Computed values

[DFT-r2SCAN] Y2CrO6 in C2/c, (20-1) surface, ending in 2 O over O, from the bulk band edges: valence band maximum below the vacuum level = 7.13 eV
[DFT-HSE06] (10-1) Ba2SrCaSe4 surface in P2/m, monoclinic, Se-terminated, with BaSr beneath, from the bulk band edges: valence band maximum below the vacuum level = 4.75 eV
[DFT-r2SCAN] (102) Ba2TmCu3O6 surface in P4/mmm, tetragonal, terminated by a half-occupied layer of Tm, with O beneath, from the bulk band edges (remark: 4f levels left out): valence band maximum below the vacuum level = 3.82 eV
[r2SCAN+rVV10] InSb3S6 in P21/m, (10-1) surface, ending in S over Sb (out of SbS) and S, from the bulk band edges: valence band maximum below the vacuum level = 5.66 eV
[DFT-HSE06] K2RuCl6 in C2/m, (001) surface, ending in KCl2 over Cl, from the bulk band edges: valence band maximum below the vacuum level = 6.88 eV
[DFT-HSE06] (001) SrLaAgSeS2 surface in Cmcm, orthorhombic, terminated by a half-occupied layer of SrAgSe, with S beneath, from the bulk band edges: valence band maximum below the vacuum level = 5.80 eV
[DFT-HSE06] (010) Ba2InAlSe5 surface in Cmc21, orthorhombic, In-terminated, with Se beneath, from the bulk band edges: valence band maximum below the vacuum level = 6.21 eV
[DFT-r2SCAN] (001) sarabauite CaSb10O10S6 surface, O-terminated, with S beneath, from the bulk band edges: valence band maximum below the vacuum level = 5.88 eV
[r2SCAN+rVV10] (102) TeF4 surface in P212121, orthorhombic, F-terminated, with 2 F, F and Te2F3 beneath, from the bulk band edges: valence band maximum below the vacuum level = 8.45 eV
[DFT-HSE06] (011) beta-Li2BeSiO4 surface, terminated by a half-occupied layer of Li, with LiO beneath, from the bulk band edges: valence band maximum below the vacuum level = 7.35 eV
[DFT-HSE06] K2Zn(NH2)4 in P-1, (100) surface, ending in 3 H (out of 4 H) over half a plane of N, N, H (out of 4 H) and Zn, from the bulk band edges: valence band maximum below the vacuum level = 5.11 eV
[DFT-r2SCAN] (100) SnF4 surface in I41/amd, tetragonal, F-terminated, with SnF2 beneath, from the bulk band edges: valence band maximum below the vacuum level = 11.69 eV
[DFT-HSE06] anorpiment (As2S3), (001) surface plane, S-terminated, with As, S, As, S and S beneath, from the bulk band edges: valence band maximum below the vacuum level = 6.03 eV
[DFT-r2SCAN] CuCd2(PO4)2 in P-1, (100) surface, ending in half a plane of Cu over O, from the bulk band edges: valence band maximum below the vacuum level = 6.73 eV
[DFT-HSE06] (001) CaP2O6 surface in P21/c, monoclinic, O-terminated, with PO2 and O beneath, from the bulk band edges: valence band maximum below the vacuum level = 10.70 eV
[DFT-r2SCAN] SrAl2SiO3N2 in P212121, (010) surface, ending in Sr over N (out of AlN), Al (out of AlN) and O, from the bulk band edges: valence band maximum below the vacuum level = 6.01 eV
[DFT-HSE06] C10H18O4Sn2 in P-1, (011) surface, ending in 2 H over H (out of H2C2O), C (out of H2C2), C (out of H2C), half a plane of H, SnH2, half a plane of H, H, 2 H (out of H2C), H2C (out of H2C2), HC2O (out of H2C2O), H and HO, from the bulk band edges: valence band maximum below the vacuum level = 5.52 eV
[DFT-HSE06] Ba2CaSi4B2O14 in I-42m, (101) surface, ending in SiO over O, from the bulk band edges: valence band maximum below the vacuum level = 7.02 eV
[DFT-HSE06] (010) double perovskite La2MgPtO6 surface, terminated by 2 O, with La beneath, from the bulk band edges: valence band maximum below the vacuum level = 6.21 eV
[DFT-HSE06] CuSCN in P63mc, (10-10) surface, ending in CuSCN over CuSCN, from the bulk band edges: valence band maximum below the vacuum level = 5.54 eV; vs measured: CuSCN (P63mc): ionisation energy 5.67 eV (film, UPS)
[r2SCAN+rVV10] BaAu2Se2 in I41/amd, (001) surface, ending in half a plane of Au over Se, from the bulk band edges: valence band maximum below the vacuum level = 4.66 eV
[DFT-r2SCAN] (20-1) Cu2Ga2SeS3 surface in C2, monoclinic, Cu-terminated, with S beneath, from the bulk band edges: valence band maximum below the vacuum level = 5.17 eV
[r2SCAN+U] (011) La2Ni2O5 surface in C2/c, monoclinic, O-terminated, with 2 O beneath, from the bulk band edges: valence band maximum below the vacuum level = 5.07 eV
[DFT-HSE06] tetragonal SrTiO3 in I4/mcm, (001) surface, ending in SrO over TiO2, from the bulk band edges: valence band maximum below the vacuum level = 4.45 eV; vs measured: SrTiO3 (cubic perovskite, Pm-3m): ionisation energy 7.5 eV ((001) face, photoelectron spectroscopy)
[DFT-HSE06] (110) Al4Sb3As surface in P-43m, cubic, Al-terminated, with 2 Sb beneath, from the bulk band edges: valence band maximum below the vacuum level = 5.34 eV
[DFT-HSE06] Ge2SeS3 in Cm, (40-1) surface, ending in S over S, from the bulk band edges: valence band maximum below the vacuum level = 7.06 eV
[DFT-r2SCAN] K4Ti3S14 in C2/c, (11-1) surface, ending in K over S, from the bulk band edges: valence band maximum below the vacuum level = 4.51 eV
[DFT-HSE06] Zn2SeS in R3m, (01-18) surface, ending in Zn2SeS over Zn2SeS, from the bulk band edges: valence band maximum below the vacuum level = 6.32 eV
[DFT-r2SCAN] (0001) Y2AlF9 surface in P-3m1, trigonal, terminated by a half-occupied layer of F, with Y beneath, from the bulk band edges: valence band maximum below the vacuum level = 10.86 eV
[r2SCAN+rVV10] (100) Ba6ZrS8 surface in Fm-3m, cubic, S-terminated, with Ba4S2 beneath, from the bulk band edges: valence band maximum below the vacuum level = 4.53 eV
[DFT-HSE06] Sr2BiV3O11 in P-1, (10-1) surface, ending in O over O, O, SrO, SrVO, BiVO2 and V, from the bulk band edges: valence band maximum below the vacuum level = 7.52 eV
[DFT-HSE06] (02-21) Sr3CaRhO6 surface in R-3c, rhombohedral, terminated by O (out of SrCaO2), with O and Sr beneath, from the bulk band edges: valence band maximum below the vacuum level = 5.35 eV